Computed values

| Compound | Space group | System | Functional | Remark | Result | lab value |
|---|---|---|---|---|---|---|
| Sc<sub>5</sub>GaN<sub>6</sub> | P-3m1 | - | MACE-MPA-0 (machine-learned potential) | - | formation energy -1.64 eV per atom | - |
| Ga<sub>3</sub>B<sub>3</sub>N<sub>4</sub>Sb<sub>2</sub> | P-6m2 | - | rev-vdW-DF2 | - | density 4.319 g/cm³; mean distance to the nearest neighbour 2.055 Å; lattice constant a 3.558 Å; lattice constant c 18.98 Å; mean distance from the Sb site to its 3 nearest neighbours 2.054 Å | - |
| VNbO<sub>4</sub> | Pc | +0.8% biaxial strain in the (001) plane | CHGNet 0.3.0 (machine-learned potential) | - | volume 11.7 Å³ per atom | - |
| Y<sub>4</sub>Sb<sub>2</sub>Te<sub>3</sub> | P-43m | - | PET-OMat-S (machine-learned potential) | - | volume 41.1 Å³ per atom | - |
| Ti<sub>4</sub>S<sub>7</sub>Se | R3m | - | PET-OMAD-S (machine-learned potential) | - | volume 18.8 Å³ per atom | - |
| Ge<sub>5</sub>Sn | P2/m | - | PBEsol | - | density 5.378 g/cm³; mean distance to the nearest neighbour 2.495 Å; lattice constant a 7.152 Å; lattice constant b 4.123 Å; lattice constant c 10.09 Å; β of the conventional cell 90.04 ° | - |
| MnTe2 | Pa-3 | +1.5% biaxial strain in the (110) plane | PBE | - | volume 25.0 Å³ per atom | unstrained MnTe2 (Pa-3): volume 27.89 Å³/atom (diffraction) |
| smithsonite (ZnCO<sub>3</sub>) | R-3c | +0.5% biaxial strain in the (0001) plane | GLLB-SC | - | electron effective mass 0.70 electron masses | - |
| Pb<sub>4</sub>SnSe<sub>5</sub> | I4/mmm | +1.6% biaxial strain in the (001) plane | LDA | - | volume 28.6 Å³ per atom | - |
| AuSbO2 | P3m1 | - | MACE-MPA-0 (machine-learned potential) | - | elastic constant C11 96.89 GPa; elastic constant C12 84.95 GPa; elastic constant C13 63.03 GPa; elastic constant C33 -15.09 GPa; elastic constant C44 -42.93 GPa | - |
| BeCd<sub>2</sub>S<sub>2</sub>Se | P3m1 | - | HSE06@PBE | - | calculated band gap 1.78 eV | - |
| ilmenite-type MgTiO<sub>3</sub> | - | at 2.5 GPa | PBEsol | - | change in volume -1.396 % | - |
| InGaN<sub>2</sub> | P-4m2 | +5.4% shear strain between [110] and [001] | RPBE | - | energy relative to the unstrained cell 12.68 meV/atom; shear stress 5.346 GPa | - |
| LaOBiTe2 | P4/nmm | - | LDA | - | hole mass (harmonic mean over directions) 0.617 m_e | - |
| PbSn<sub>3</sub>O<sub>4</sub> | - | sheet, +2.4% uniaxial strain along a shortest lattice vector, other dimensions held | HSE06@PBE | - | calculated band gap 3.39 eV | - |
| Cs<sub>2</sub>NaYCl<sub>6</sub> | Fm-3m | - | PBE | without LO-TO splitting | highest zone-center phonon 271 cm⁻¹ | highest zone-centre phonon 285 cm⁻¹ (Raman spectroscopy) |